Simulation summary

According to r2SCAN, Zn7S3Te2Se2 in Imm2 has a heat of formation of -0.8 eV/atom.

At the r²SCAN+rVV10+SOC level, CaPtH4 in Immm shows a heat of formation of -0.5 eV/atom.

According to r²SCAN+D3(BJ), BeHg3Te2S2 in Amm2 has a heat of formation of -0.2 eV/atom.

At the r²SCAN+D3(BJ) level, InSbSe in Pm shows a heat of formation of -0.4 eV/atom.

At the PBEsol level, CeNi2Ge2 in I4/mmm shows a heat of formation of -0.7 eV/atom.

At the HSE06+D3(BJ) level, MoWVSnS8 in Cm (remark: doubtful: it includes the strain energy of another functional's geometry) shows a heat of formation of -0.8 eV/atom.

According to r²SCAN+rVV10, TiMn2S6 in C2/m has a heat of formation of -1.1 eV/atom.

In experiments on AgGaTe2 (I-42d), the formation enthalpy is -140.2 kJ/mol. At the r2SCAN level, AgGaTe2 in R3m shows a heat of formation of -0.2 eV/atom.

In the lab, BiSeI (Pnma) shows a formation enthalpy of -103 kJ/mol (at 298 K, by electromotive force measurements). According to r²SCAN+D3(BJ), BiSeI in P21/m has a heat of formation of -0.6 eV/atom.

According to MACE-MPA-0 (machine-learned potential), Hf4Pd2AgAu5 in I4mm has a heat of formation of -0.6 eV/atom.

At the vdW-DF3-opt1 level, PtAu in Cmmm (remark: doubtful: it includes the strain energy of another functional's geometry) shows a heat of formation of 0.0 eV/atom.

According to HSE06, Zr3Ru2NiGa3 in P-62m (remark: doubtful: it includes the strain energy of another functional's geometry) has a heat of formation of -0.7 eV/atom.

At the r2SCAN level, MnCoNiSe3 in P2_1/m (remark: doubtful: it includes the strain energy of another functional's geometry) shows a heat of formation of -0.4 eV/atom.

At the MACE-MPA-0 (machine-learned potential) level, Fe2CoNi3 in P-3m1 shows a heat of formation of 0.0 eV/atom.

Experiment gives K2S2O5 (P21/m) a formation enthalpy of -362.6 kcal/mol (298 K). According to LDA, K2S2O5 in P2_1/m (remark: doubtful: it includes the strain energy of another functional's geometry) has a heat of formation of -1.8 eV/atom.

According to LDA, a two-dimensional structure of CaSn2O3 in Pnma (1 layer thick) (remark: doubtful: it includes the strain energy of another functional's geometry) has a heat of formation of -2.1 eV/atom.

According to HSE06, TiIn in Pmma (remark: doubtful: it includes the strain energy of another functional's geometry) has a heat of formation of -0.1 eV/atom.

When HfTiO4 (orthorhombic alpha-PbO2 type, disordered, Pbcn) is measured, the formation enthalpy is -2034 kJ/mol, or -3.513 eV/atom (powder, 298 K, oxide-melt solution calorimetry with tabulated oxide enthalpies). According to LDA, HfTiO4 in I41md has a heat of formation of -3.7 eV/atom.

At the BLYP level, CuZrP2 in P4/nmm (remark: doubtful: it includes the strain energy of another functional's geometry) shows a heat of formation of -0.6 eV/atom.

According to optPBE-vdW, ZrW2MoN2 in P4mm (remark: doubtful: it includes the strain energy of another functional's geometry) has a heat of formation of -0.2 eV/atom.

At the LDA level, MoNiCu2 in P4mm (remark: doubtful: it includes the strain energy of another functional's geometry) shows a heat of formation of 0.1 eV/atom.

According to PET-OMat-S (machine-learned potential), Cu8Ni4In3Sn in I4mm has a heat of formation of 0.0 eV/atom.

At the PBEsol level, YScO3 in Pmn2_1 shows a heat of formation of -3.5 eV/atom.

According to HSE06, PtNi5Al6 in Cmmm (remark: doubtful: it includes the strain energy of another functional's geometry) has a heat of formation of -0.8 eV/atom.

According to PBEsol, Sr2Au3 in Cmcm has a heat of formation of -0.7 eV/atom.

At the r2SCAN level, PdCuAgAu5 in C2/c shows a heat of formation of -0.1 eV/atom.

At the LAK level, CuHg2GaTe2S2 in C2 (remark: doubtful: it includes the strain energy of another functional's geometry) shows a heat of formation of -0.3 eV/atom.

According to PBEsol, Y4Ga3Au in Cm has a heat of formation of -0.7 eV/atom.

According to rev-vdW-DF2, HfZrI4Cl2 in C2 has a heat of formation of -1.5 eV/atom.

According to PBEsol, InAlAsSb in Pmn21 has a heat of formation of -0.2 eV/atom.

At the r²SCAN+D3(BJ) level, Cs3BAs2 in C2/c (remark: doubtful: it includes the strain energy of another functional's geometry) shows a heat of formation of -0.5 eV/atom.

At the r²SCAN+rVV10 level, BaLaNO in R3m shows a heat of formation of -2.2 eV/atom.